Calculated properties

We ran HSEsol on an isolated sheet of ordered SnS₁.₅Se₀.₅ in Pm, monoclinic (number of layers: 1) (remark: doubtful) and found that its electron affinity is 5.07 eV. When an isolated sheet of Hf₂SSe₂Te in Pm, monoclinic (2 ML) is calculated with rev-vdW-DF2 (remark: doubtful), the electron affinity is 4.89 eV. We ran LDA on a (112̄0)-oriented surface of Zn₄SSe₂Te in P3m1, trigonal (d_slab = 10.0 Å) and found that its electron affinity is 3.78 eV. When the (100) surface of InGaN2 in Pmn21 (5.1 Å film) is calculated with HSE06@PBE, the electron affinity is 4.63 eV. We ran LDA on an isolated sheet of 2H-cadmium iodide in P3̄m1, trigonal (3 ML) and found that its electron affinity is 4.02 eV. We ran LDA on an isolated sheet of 1T-platinum diselenide in P3̄m1, trigonal (number of layers: 1) and found that its electron affinity is 4.64 eV. We ran PBE on a (110)-oriented surface of ordered Cd₀.₅Zn₀.₅Sb₂ in F222, orthorhombic (d_slab = 9.2 Å) and found that its electron affinity is 4.06 eV. When a (112̄0)-oriented surface of AlGaPAs in P3m1, trigonal (d_slab = 9.8 Å) is calculated with PBEsol, the electron affinity is 4.02 eV. When a (010)-oriented surface of HfK₄CS₆ in Imm2, orthorhombic (d_slab = 17.0 Å) is calculated with HSE06@PBE, the electron affinity is 2.52 eV. When a sheet of HfZrPtS6 is calculated with LDA, the electron affinity is 5.12 eV. We ran LDA on an isolated sheet of MoSeTe in P3̄m1, trigonal (number of layers: 1) (remark: doubtful) and found that its electron affinity is 4.20 eV. We ran r2SCAN on an isolated sheet of In₃Se₂S (remark: doubtful) and found that its electron affinity is 4.27 eV. When a (112̄0)-oriented surface of ordered AlP₀.₅As₀.₅ in R3m, rhombohedral (d_slab = 7.9 Å) is calculated with PBE+D4, the electron affinity is 4.32 eV. When the (11-20) surface of GaTaC2 in R3m (8.6 Å film) is calculated with rev-vdW-DF2, the electron affinity is 4.03 eV. When an isolated sheet of PbMgO₂ in P4mm, tetragonal (number of layers: 1) is calculated with rev-vdW-DF2 (remark: doubtful), the electron affinity is 2.43 eV. We ran r2SCAN on a neutral S vacancy (next to 4 Bi and 2 Sb) in a sheet of Bi3SbS3Te3 (20-atom cell) (remark: doubtful) and found that its electron affinity is 4.42 eV. When an isolated sheet of GeSSe is calculated with SCAN (remark: doubtful), the electron affinity is 6.04 eV. Measurements on the (110) surface of ZnS (F-43m) find an electron affinity of 3.8 eV ((110) face, photoemission ionisation energy minus band gap). When the (110) surface of zinc-blende ZnS in F-43m (9.5 Å film) is calculated with PBEsol, the electron affinity is 3.64 eV. When a (110)-oriented surface of elpasolite ScKCs₂Cl₆ (d_slab = 7.8 Å) is calculated with LDA, the electron affinity is 2.65 eV. When a (010)-oriented surface of SnGeSTe in Cm, monoclinic (d_slab = 4.2 Å) is calculated with PBE, the electron affinity is 3.79 eV. When a (110)-oriented surface of vacancy-ordered double perovskite cesium hexabromoplatinate (d_slab = 11.3 Å) is calculated with HSE06@PBE, the electron affinity is 4.74 eV. Experimentally, AlAs (F-43m) has an electron affinity of 3.5 eV (300 K). When a (110)-oriented surface of AlAs (aluminum arsenide) (d_slab = 4.1 Å) is calculated with PBE, the electron affinity is 3.69 eV. When a (101̄1)-oriented surface of SnLi₂N₂ in P3̄m1, trigonal (d_slab = 10.1 Å) is calculated with PBE, the electron affinity is 2.61 eV. When a (112̄0)-oriented surface of alpha-lithium gallate (d_slab = 7.3 Å) is calculated with WC, the electron affinity is 3.38 eV. When a neutral O vacancy in a sheet of HfO2 (36-atom cell) is calculated with HSE06 (remark: doubtful), the electron affinity is 2.94 eV. When an isolated sheet of 1T-hafnium diselenide in P3̄m1, trigonal (2 ML) is calculated with r2SCAN+rVV10, the electron affinity is 5.06 eV. We ran LDA on an isolated sheet of PtSnSe₄ in P2/m, monoclinic (2 ML) and found that its electron affinity is 4.90 eV. In experiments on the (100) surface of Ga2O3 (C2/m), the electron affinity is 4 eV (single crystal, (100) face, photoemission spectroscopy). When a (100)-oriented surface of beta-gallium oxide (d_slab = 11.9 Å) is calculated with PBE, the electron affinity is 4.81 eV. We ran LDA on a (111) film of Ag2O (about 8 Å thick, with S for the outermost O) and found that its electron affinity is 4.60 eV. When the (100) surface of GeSi4 in C2/m (16.9 Å film, hydrogen-capped) is calculated with PBE, the electron affinity is 3.76 eV. When a sheet of GeCrTe3 is calculated with LDA, the electron affinity is 4.95 eV. When a (112̄0)-oriented surface of NaBiS₂ (sodium bismuth sulfide) in R3̄m, rhombohedral (d_slab = 12.2 Å) is calculated with PBE+D3(BJ), the electron affinity is 2.87 eV.